First-principles data

With r²SCAN, we obtain for Sn3GaBa4 (space group Pmm2) a bulk modulus K of 29 GPa.

Calculations on Pd7ScP2 (space group I4/mmm) with r²SCAN yield a bulk modulus K of 169 GPa.

Calculations on WNi9Si2 (space group P4/mmm) with r²SCAN yield a W 5d PDOS per atom integrated over occupied states of 5.1, an occupied W 5d band center relative to the Fermi level of -4.25 eV, a Ni 3d PDOS per atom integrated over occupied states of 8.8, an occupied Ni 3d band center relative to the Fermi level of -2.60 eV, a Si 3p PDOS per atom integrated over occupied states of 3.1 and an occupied Si 3p band center relative to the Fermi level of -5.29 eV.

Calculations on In4YLa (space group F-43m) with r²SCAN yield an ε_2 at 0.5 eV excluding the intraband (Drude) term of 28, an ε_2 at 0.75 eV excluding the intraband (Drude) term of 40, an ε_2 at 1 eV excluding the intraband (Drude) term of 53, an ε_2 at 1.25 eV excluding the intraband (Drude) term of 44, an ε_2 at 1.5 eV excluding the intraband (Drude) term of 34 and an ε_2 at 2 eV excluding the intraband (Drude) term of 34.

Calculations on Mn5S8 (space group C2/m) with r²SCAN yield a ΔH_f of -0.85 eV/atom.

Calculations on W4V5Nb2 (space group P-1) with r²SCAN yield a Nb 4d PDOS per atom integrated over occupied states of 4.4, an occupied Nb 4d band center relative to the Fermi level of -1.96 eV, a V 3d PDOS per atom integrated over occupied states of 3.9, an occupied V 3d band center relative to the Fermi level of -1.35 eV, a W 5d PDOS per atom integrated over occupied states of 5.0 and an occupied W 5d band center relative to the Fermi level of -2.43 eV.

With r²SCAN+rVV10, we obtain for AuSb2Xe2F12 (space group P-1) a bulk modulus K of 17 GPa.

When Ca2CrSbO6 (P21/c) is measured, the ordered moment is 2.6 μB (for Cr, low-temperature neutron powder diffraction). With HSE, we obtain for Ca2CrSbO6 (space group P21/c) a highest Cr on-site moment magnitude within atom-centered spheres of 2.46 μB.

Calculations on V23C6 (space group Fm-3m) with r²SCAN yield an electronic density of states at the Fermi level N(E_F) of 0.81 per eV per atom.

With r²SCAN with spin–orbit coupling, we obtain for Li5SbS (space group P4/mmm) a spin splitting ΔE_VB of 0.00 meV, a spin-splitting coefficient α_VB of 0.00 eV Å, a spin splitting Δ_CB of 0.00 meV and a spin-splitting parameter α of the conduction band of 0.00 eV Å.

Calculations on BiBa3Sb2O9 (space group P-3m1) with r²SCAN (remark: metallic, and in good metals electrons carry most of the heat) yield a bulk/shear modulus ratio of 1.95, a speed of longitudinal sound waves of 5.54 km s⁻¹, a v_t of 3.05 km s⁻¹, a mean sound speed of 3.40 km s⁻¹, a Debye characteristic temperature of 405 K and a minimum lattice thermal conductivity of 1.0 W/(m K).

With r²SCAN+rVV10, we obtain for AgRhBa2 (space group R3m) a V/N of 38.0 A^3/atom.

Calculations on PdRhMg2 (space group P4/mmm) with r²SCAN yield a real part of the dielectric function at 633 nm of -11 and an imaginary permittivity ε″ at 633 nm of 18.

With r²SCAN, we obtain for Rh9Y2Ca (space group R-3m) a V/N of 17.1 A^3/atom.

With r²SCAN, we obtain for RuTi3Bi6O18 (space group P1) a Bi 6s PDOS per atom integrated over occupied states of 1.8, an occupied Bi 6s band center relative to the Fermi level of -8.52 eV, a Bi 6p PDOS per atom integrated over occupied states of 1.3, an occupied Bi 6p band center relative to the Fermi level of -4.02 eV, a Ti 3d PDOS per atom integrated over occupied states of 2.0 and an occupied Ti 3d band center relative to the Fermi level of -3.58 eV.

Calculations on CaScSi3O8(OH) (space group P-1) with HSE yield a theoretical minimum direct band gap of 7.19 eV and a theoretical E_g^SOC of 7.19 eV.

With r²SCAN, we obtain for Zn2CuMgSr2 (space group Ibam) an avg. Bader vol. (Sr) of 24.2 Å3, an avg. Bader vol. (Mg) of 11.5 Å3, an avg. Bader vol. (Cu) of 19.7 Å3 and an avg. Bader vol. (Zn) of 38.8 Å3.

Calculations on Ba6Ag2Al (space group Immm) with r²SCAN yield an Ag–Ag nearest-neighbor distance of 2.84 Å, a nearest-neighbour Ba–Ag distance of 3.40 Å and a nearest-neighbour Ba–Al distance of 3.64 Å.

Calculations on PaLa2Rb3Se6 (space group C2/m) with r²SCAN+rVV10 yield a Pa 5f PDOS per atom integrated over occupied states of 1.9, an occupied Pa 5f band center relative to the Fermi level of -1.11 eV, a Se 4p PDOS per atom integrated over occupied states of 4.8 and an occupied Se 4p band center relative to the Fermi level of -3.79 eV.

Calculations on Mg2ZnNpO6 (space group R3) with r²SCAN+U yield a local magnetic moment on Np of 1.08 μB.

With r²SCAN, we obtain for Zn9Au2Mg3 (space group Immm) an average Bader charge of Mg of 1.58 e, an average Bader charge of Au of -1.24 e and an average Bader charge of Zn of -0.25 e.

With r²SCAN, we obtain for Ti6C2N (space group P4_2/mnm) a Ti 3d partial density of states at the Fermi level per eV per Ti atom of 0.78, a C 2p partial density of states at the Fermi level per eV per C atom of 0.059 and a N 2p partial density of states at the Fermi level per eV per N atom of 0.037.

With r²SCAN, we obtain for SnInZn2Ir4 (space group P4/mmm) (remark: metallic, and in good metals electrons carry most of the heat) a bulk/shear modulus ratio of 2.63, a speed of longitudinal sound waves of 4.61 km s⁻¹, a v_t of 2.32 km s⁻¹, a mean sound speed of 2.60 km s⁻¹, a Debye characteristic temperature of 312 K and a minimum lattice thermal conductivity of 0.84 W/(m K).

Calculations on copper zinc tin sulfide (Cu2ZnSnS4) (space group P-42c) with r²SCAN yield an avg. Bader vol. (Cu) of 13.9 Å3, an avg. Bader vol. (Zn) of 13.2 Å3, an avg. Bader vol. (Sn) of 18.6 Å3 and an avg. Bader vol. (S) of 24.8 Å3.